First-principles data

Task: estimate the mBEEF result for a (11-20)-oriented surface of Ca<sub>2</sub>NiCu in R3m (thickness t = 6.1 Å).
Answer: E<sub>vac</sub> − E<sub>F</sub> 3.30 eV

Q: What does PBEsol+DMFT give for CaPdO<sub>3</sub> in P6<sub>3</sub>22?
A: The maximum PM-phase persistent d-shell moment is 0.000 μB and the highest instantaneous on-site magnetic moment of the d electrons is 1.108 μB.

Q: What does PBEsol give for a (001)-oriented surface of Tl<sub>6</sub>SePo<sub>2</sub> in C2/m (thickness t = 8.2 Å)?
A: The valence band maximum below the vacuum level is 4.18 eV.

Q: What does r2SCAN give for the neutral O vacancy (site 3 of 8) in Na<sub>2</sub>Te<sub>3</sub>Mo<sub>3</sub>O<sub>16</sub> in C2 (24-atom simulation cell) (remark: doubtful: the result may have an error that comes from the set-up or the analysis)?
A: The highest spin moment of any atom is 0.506 μB.

Task: estimate the HSE06 result for the neutral Y vacancy (next to 2 As, 1 Au and 3 Se) in Y<sub>4</sub>AuAsSe<sub>2</sub> in P2/m (32-atom simulation cell).
Answer: density of states within about 0.4 eV of the Fermi energy 0.455 states/eV per atom

Q: What does PBEsol give for the (100) surface of TaMo3 in C2/m (6.3 Å film)?
A: The E<sub>vac</sub> − E<sub>F</sub> is 4.05 eV.

Q: What does optB88-vdW give for Pd<sub>2</sub>Au<sub>2</sub>Ag<sub>3</sub> in C2/m (remark: doubtful: it includes the strain energy of another functional's geometry)?
A: The enthalpy of formation is -0.08 eV/atom.

Task: estimate the HLE16 result for Ge<sub>8</sub>Se<sub>2</sub>TeS<sub>5</sub> in Cm (remark: doubtful).
Answer: threshold energy for strong absorption (10 per micrometer) 1.278 eV and index of refraction n for 589 nm light 5.031

Experimentally, TiCo2Sn (Fm-3m) has a volume of 13.91 Å³/atom (diffraction).
Q: What does PBEsol give for TiCo2Sn in P4/mmm?
A: The volume is 13.7 Å³/atom.

Task: estimate the HSE06 result for the (110) surface of La3InGe in Fmmm (5.8 Å film) (remark: doubtful: it includes the strain energy of another functional's geometry).
Answer: specific surface energy 1.02 J m-2

Task: estimate the HSE06 result for a (110)-oriented surface of VAlO<sub>3</sub> in P2<sub>1</sub>/m (thickness t = 10.4 Å) (remark: not the ground state).
Answer: highest spin moment of any atom 1.664 μB

Task: estimate the r2SCAN result for ZrGa<sub>2</sub>Al<sub>3</sub> in C2/c.
Answer: enthalpy of formation -0.29 eV/atom

Q: What does DD-r2SCANH give for Tl2MnSnBr6 in R-3?
A: The net spin moment is 0.50 Bohr magnetons per atom.

Q: What does r2SCAN-L give for HfW<sub>2</sub>MoSi<sub>7</sub>As in Amm2 (close dopant pair)?
A: The density of states within about 0.4 eV of the Fermi energy is 0.273 states/eV per atom.

Task: estimate the MS-PBEl result for Ti7RhAl4C4 in C2/m (close pair).
Answer: density of states within about 0.4 eV of the Fermi energy 0.400 states/eV per atom

Task: estimate the r2SCAN result for HgZn<sub>2</sub>S<sub>3</sub> in R3m.
Answer: volume 21.6 Å³/atom

Task: estimate the vdW-DF2 result for Mg2Rh6C in Fm-3m.
Answer: density of states within about 0.2 eV of the Fermi energy 0.735 states/eV per atom

Q: What does HISS give for a (11-20)-oriented surface of YNi<sub>4</sub>GaAl<sub>2</sub> in R-3m (thickness t = 8.0 Å)?
A: The E<sub>vac</sub> − E<sub>F</sub> is 4.33 eV.

Task: estimate the r2SCAN result for InBSb2 in P3m1.
Answer: density of states within about 0.4 eV of the Fermi energy 0.220 states/eV per atom

Task: estimate the OFR2 result for As-site Ga (next to 6 Nb) in TaNbCAs in P-6m2 (substituted fraction x = 1/8) (remark: doubtful: it includes the strain energy of another functional's geometry).
Answer: substitutional energy 0.72 eV

Task: estimate the HSE12s result for the (010) surface of W2NiB2 in Immm (6.8 Å film) (remark: doubtful).
Answer: E<sub>vac</sub> − E<sub>F</sub> 5.04 eV

Task: estimate the HSE06 result for the neutral Ti vacancy in TiTe in I4<sub>1</sub>md (supercell of 36 atoms, under tellurium-rich conditions) (remark: doubtful: it includes the strain energy of another functional's geometry).
Answer: energy of formation -0.12 eV

Q: What does HSE06 give for Mg<sub>3</sub>NiO<sub>4</sub> in Cmmm?
A: The net spin moment is 0.25 Bohr magnetons per atom.

Task: estimate the WC result for Cd<sub>4</sub>Mg<sub>3</sub>ZnO<sub>8</sub> in P1 (remark: doubtful: it includes the strain energy of another functional's geometry).
Answer: ΔH<sub>mix</sub> relative to CdZnO<sub>2</sub> (Cm) and CdMgO<sub>2</sub> (Cm) -0.632 meV atom⁻¹